Simulation summary

formula, space group, functional, remark, result, experimental value
KZn2BO3Cl2, R32, MGGAC, -, calculated band gap 4.67 eV, optical gap 6.42 eV (UV absorption edge)
BaCuZn₂, "R3̄m, no. 166", DFT-PBEsol, without LO-TO splitting, top zone-centre optical mode 198 1/cm, -
MnGeF₆, "P1̄, no. 2", DFT-PBEsol, -, net magnetization 0.00 μB per atom, -
YAgO₂, "P6₃/mmc, no. 194", DFT-PBEsol, -, E_form -2.35 eV atom⁻¹, -